## rocksalt SnS
GGA-PBEsol results
bulk modulus: 62 GPa
experimental value: SnS (Pnma): bulk modulus = 36.6 GPa (synchrotron powder XRD under pressure)

## Sn<sub>2</sub>SSe<sub>3</sub> in P3m1
PBE+D3(BJ) results
bulk modulus: 34 GPa

## Pb8SSe7 in Pmmm
DFT-LDA results
bulk modulus: 61 GPa

## LiPb in P4/mmm
r²SCAN results
bulk modulus: 36 GPa